Computed values

CaBaOSe in P6_3mc / SevenNet-0 (machine-learned potential) / lowest optical phonon at the zone centre (negative if imaginary) 43.06 cm⁻¹
Ta2InC in R3m, on the lattice of Hf2InC / DFT-PBEsol / density of states within about 0.2 eV of the Fermi level 0.408 states/eV per atom / mean Fermi velocity 4.714 10⁵ m/s
SrAsH in R3m / WC / mean electron mass 0.35 electron masses
SnPd5Y in P4/mmm / DFT-HSE06 / volume 18.0 Å³ per atom
Al3Ga2P3Sb2 in R3m / DFT-PBEsol / lowest optical phonon at the zone centre (negative if imaginary) 36.80 cm⁻¹
Ga4P2AsSb in P3m1 / DFT-PBEsol (remark: without LO-TO splitting) / top optical phonon 357 cm⁻¹
AlCr2Mo in Fm-3m / MS2 (remark: doubtful) / volume 13.5 Å³ per atom
AlRh3 in P4/mbm / vdW-DF3-opt2 / calculated band gap 0.00 eV
AgNCO in Cmcm / rev-vdW-DF2 (remark: doubtful: it relaxed to a cell whose proportions differ from the given one's by over 8%) / volume 15.4 Å³ per atom
wurtzite ZnSe in P63mc / Stillinger-Weber (force field) / volume 22.8 Å³ per atom [experiment: volume = 22.39 Å³/atom (diffraction)]
W2VSi6 in Fmmm / PET-OMAD-S (machine-learned potential) / lowest optical phonon at the zone centre (negative if imaginary) 139.4 cm⁻¹
PbHgS2 in Cm / r2SCAN+rVV10 / energy of formation -0.37 eV per atom
LuLiC2O6 in R-3, +0.8% uniaxial strain along [0001] / MACE-MPA-0 (machine-learned potential) / volume 10.7 Å³ per atom
ZnCuPdLa in R3m / DFT-r2SCAN / energy of formation -0.51 eV per atom
ZnTi5 in P-6m2, on the lattice of MgTi5 / DFT-PBEsol / resistivity from phonons at 300 K (in the basal plane) 57.49 μΩ cm / resistivity from phonons at 300 K (along c) 143.1 μΩ cm / electron-phonon coupling constant λ 0.548 / electrons' mean free path at 300 K 2.373 nm
AuCs3Br2 in I4/mmm / DFT-PBEsol / bulk modulus 12 GPa
ZrO2 in C2/m / DFT-r2SCAN / lattice constant a 6.146 Å / lattice constant b 8.927 Å / lattice constant c 5.739 Å / density 4.577 g/cm³ / mean distance to the nearest neighbour 2.062 Å / β of the conventional cell 121.6 ° [experiment: ZrO2 (α, P21/c): density = 5.68 g/cm³]
Hf2Si2TeSe in P4mm / DFT-PBEsol / elastic constant C33 70.56 GPa / elastic constant C44 68.40 GPa / Poisson's ratio (Hill average) 0.190 / longitudinal speed of sound in a polycrystal 4.338 km/s / transverse speed of sound in a polycrystal 2.683 km/s / elastic Debye temperature 328.4 K
Ti2Si5C7 in R3m / DFT-r2SCAN / energy of formation -0.27 eV per atom
SnSeTe in P-3m1, -3% biaxial strain in the (0001) plane / rVV10 / lowest optical phonon at the zone centre (negative if imaginary) 25.31 cm⁻¹
Al7InN5As2P in Pm / GW (G0W0 from HSE06) / calculated band gap 1.13 eV
Hf3GeSn2 in P3m1 / WC / density of states within about 0.2 eV of the Fermi level 0.579 states/eV per atom
GaAgHf4N2 in P-6m2 / DFT (LDA) (remark: doubtful: it includes the strain energy of another functional's geometry) / energy of formation -1.21 eV per atom
GaInZnTe3S in P1 / DFT-PBEsol (remark: doubtful) / hole mass (harmonic mean over directions) 0.258 m_e
Heusler HfPd2Sn in Fm-3m / SCAN / density of states within about 0.2 eV of the Fermi level 0.374 states/eV per atom / mean Fermi velocity 5.669 10⁵ m/s
InPt2Sc in I-4m2 / DFT-PBEsol (remark: without LO-TO splitting) / top optical phonon 260 cm⁻¹
TlLi2AsSe4 in I-42m / optB86b-vdW (remark: doubtful: it includes the strain energy of another functional's geometry) / energy of formation -0.56 eV per atom
SOI2 in P21/m, on the lattice of SOBr2 / PBEsol+D3(BJ) / calculated smallest direct gap 0.910 eV
Y2Pt6B in Fm-3m / HSEsol / density of states within about 0.2 eV of the Fermi level 0.604 states/eV per atom
ZnPd3 in Pmmm / DFT-PBEsol / mean Fermi velocity 3.009 10⁵ m/s / Drude plasma energy (mean over directions) 5.289 eV / resistivity times mean free path, ρλ (mean over directions) 9.177 10⁻¹⁶ Ω m²
hexagonal GeSb4Te7 in P-3m1, +0.75% uniaxial strain along [11-20] / r2SCAN+rVV10 / energy relative to the unstrained cell 0.338 meV/atom / uniaxial stress, positive in tension 0.458 GPa
CdZn2S3 in I-4m2 / Stillinger-Weber (force field) / volume 21.3 Å³ per atom